With r2SCAN, we obtain for triclinic Al2V3Mo7O18 in P1 (remark: the magnetic order is undecided) a net magnetic moment μ of 0.17 μB per atom. Calculations on monoclinic TlMoCl4 in C2/m with HSE06 yield an average volume per atom of 29.1 Å³/atom. With r2SCAN+U, we obtain for AgNiF6 in P-1 a net magnetic moment μ of 0.00 μB per atom. With HSE06, we obtain for trigonal ordered Ba0.5Ca0.5MoO4 in P-3m1 a calculated VBM–CBM gap of 6.03 eV. With r2SCAN+rVV10, we obtain for orthorhombic BiTh2ON in Cmme (species: O2) an energy released on O2 uptake of 10.06 eV per molecule and an O2 uptake by weight in the first reaction step of 2.3 %. With r2SCAN, we obtain for hexagonal Ca3Al4Si2 in P-62m a formation energy of -0.39 eV/atom. With r2SCAN+U, we obtain for tetragonal Cs2ZnFeO4 in I-4 a highest magnetic moment on any atom of 3.24 μ_B, a μ0M of 0.32 T, an abs(P(EF)) of 100 % and an energy gain of the FM state over the most stable alternative spin configuration of 4 meV per magnetic atom. Calculations on tetragonal Ti2NbO3 in P4/mmm with r2SCAN yield a D_calc of 5.65 g/cm^3, a cohesive energy Ec of 6.59 eV/atom and a density of states at the Fermi level of 0.57 per eV per atom. In the lab, ScNbO4 (P2/c) shows an optical gap of 4.8 eV (from a fit with excitons, not a Tauc plot, at room temperature, by diffuse reflectance, on a powder). With HSE06, we obtain for wolframite-type ScNbO4 a calculated VBM–CBM gap of 5.13 eV. Calculations on tetragonal CsTaAs2 in I-42d with HSE06 yield a calculated Eg^dir of 0.68 eV. With PBE, we obtain for tetragonal La4Sc3O10 in I4/mmm a net magnetic moment μ of 0.00 μB per atom. With r2SCAN+rVV10, we obtain for PbSnO2 in P4/nmm a D_calc of 7.98 g/cm^3, a decomposition energy (negative if stable) of 128 meV/atom and a cohesive energy Ec of 4.40 eV/atom. With r2SCAN, we obtain for tetragonal TlAuS2 in P4bm an average volume per atom of 25.4 Å³/atom. Calculations on rhombohedral CsAsF6 in R-3 with HSE06 yield a calculated VBM–CBM gap of 8.32 eV. Calculations on MgScTi2O6 in R3 with r2SCAN+rVV10 (remark: the magnetic order is undecided) yield a net magnetic moment μ of 0.10 μB per atom. With r2SCAN, we obtain for tetragonal KCo2S2 in I4/mmm (remark: the magnetic order is undecided) a net magnetic moment μ of 0.00 μB per atom.